Computed values

optB86b-vdW predicts that 4Hc-tantalum diselenide has a V/N of 21.9 Å3/atom. Experimentally, it has a volume of 21.75 Å³/atom (diffraction).
r2SCAN meta-GGA gives Na2PtIn in F-43m a V/N of 19.6 Å3/atom.
DFT (PBE) predicts that CdAu₂Ba₂Cs in P4/mmm, no. 123 has a V/N of 38.3 Å3/atom.
r2SCAN meta-GGA gives Hf4Al3 in P6/mmm a V/N of 19.1 Å3/atom.
PBE0 predicts that LuAsO4 in I41/a has a V/N of 11.2 Å3/atom. As measured, LuAsO4 (I41/amd) has a volume of 12.53 Å³/atom (diffraction).
r²SCAN+rVV10 predicts that BiBa₃N in P6₃/mmc, no. 194 has a V/N of 33.5 Å3/atom.
r2SCAN meta-GGA predicts that lead monoxide (PbO) in P2₁3, no. 198 has a V/N of 19.8 Å3/atom. Measurements on PbO (P4/nmm) find a volume of 19.88 Å³/atom (300 K, diffraction).
r²SCAN+rVV10 gives InNbHf₂ in P4/mmm, no. 123 a V/N of 20.6 Å3/atom.
r2SCAN meta-GGA gives Pd₇Ca₄Ge₆ in Im3̄m, no. 229 a V/N of 18.4 Å3/atom.
r2SCAN meta-GGA gives Al₂BaH₂ in P3̄m1, no. 164 a V/N of 18.7 Å3/atom.
r²SCAN+rVV10 gives BiSrLi in Pnma, no. 62 a V/N of 28.6 Å3/atom.
vdW-DF3-opt2 gives NbCd₂AgF₆ in P3̄1m, no. 162 a V/N of 15.8 Å3/atom.
r2SCAN meta-GGA predicts that Sc3Mg5 in Im-3m has a V/N of 23.1 Å3/atom.
r2SCAN meta-GGA gives Ta2BeB2 in P4/mbm a V/N of 10.8 Å3/atom.
r²SCAN+rVV10 gives vanadyl hydroxide (VO(OH)₂) in Amm2, no. 38 a V/N of 8.3 Å3/atom.
r²SCAN+rVV10 predicts that sodium hexachlorohafnate (Na₂HfCl₆) in P3̄1m, no. 162 has a V/N of 24.5 Å3/atom.
r²SCAN+rVV10 predicts that MgK₂H₂F₂ in I4/mmm, no. 139 has a V/N of 15.3 Å3/atom.
r2SCAN meta-GGA gives ZrLiKF₆ in F4̄3m, no. 216 a V/N of 14.9 Å3/atom.
DFT (PBEsol) gives ordered Mg₀.₂₅Cd₀.₇₅Ag in R3̄m, no. 166 a V/N of 18.1 Å3/atom.
r2SCAN meta-GGA predicts that Pd₂YSi₂ in I4/mmm, no. 139 has a V/N of 17.0 Å3/atom.
r2SCAN meta-GGA predicts that KLi2ThP2 in R-3m has a V/N of 25.1 Å3/atom.
r²SCAN+rVV10 gives IrLaSi₂P in I4mm, no. 107 a V/N of 17.8 Å3/atom.
r2SCAN meta-GGA predicts that BeNiSi in Pnma, no. 62 has a V/N of 10.1 Å3/atom.
r²SCAN+rVV10 predicts that Cd₂CuCsSe₃ in Ama2, no. 40 has a V/N of 28.0 Å3/atom.